DFT results

| compound | space group | system | functional | volume [Å³ per atom] | experiment |
|---|---|---|---|---|---|
| Al5As2P3 | R3m, rhombohedral | - | GFN1-xTB (tight binding) | 21.5 | - |
| CaF4Sr | R-3m, rhombohedral | biaxial ε_∥ = +1.5%, (0001) plane | DFT (PBEsol) | 14.8 | - |
| In4SbAs3 | P3m1 | +0.8% biaxial strain in the (0001) plane | DFT (PBEsol) | 30.1 | - |
| CaMgNb2P4 | P4/mmm | - | MACE-MPA-0 (machine-learned potential) | 18.3 | - |
| Cd2MgO4Sn | Amm2, orthorhombic | ε_[010] = -2%, uniaxial | PBE+D3(BJ) | 14.8 | - |
| BrMn2P | R-3m, rhombohedral | - | DFT (PBE) | 18.8 | - |
| AuGe2NiZn2 | R3m, rhombohedral | - | DFT (PBEsol) | 16.4 | - |
| Ni2InSn | Fm-3m | - | MACE-MPA-0 (machine-learned potential) | 15.8 | - |
| Ga2AlN3 | P3m1 | +1.6% uniaxial strain along [0001] | DFT (PBEsol) | 11.2 | - |
| CuO4Sn3 | P4mm, tetragonal | under 6 GPa pressure | DFT-LDA | 14.1 | - |
| trititanium aluminide | P6_3/mmc, hexagonal | ε_[0001] = +1%, uniaxial | DFT (PBEsol) | 16.2 | unstrained Ti3Al (P63/mmc): volume 16.72 Å³/atom (300 K, diffraction) |
| Au3RbSe2 | P-3m1, trigonal | - | MACE-MPA-0 (machine-learned potential) | 31.7 | volume 28.17 Å³/atom (diffraction) |
| C2TaZr | R-3m, rhombohedral | - | r2SCAN meta-GGA | 12.0 | - |
| cobalt monoaluminide | P2_13, cubic | ε_[001] = -1%, uniaxial | DFT (PBE) | 11.9 | - |
| Ca4SbBiO | I4mm | - | MACE-MPA-0 (machine-learned potential) | 26.9 | - |
| GaInN6Sc4 | C2/m, monoclinic | - | DFT (PBEsol) | 11.2 | - |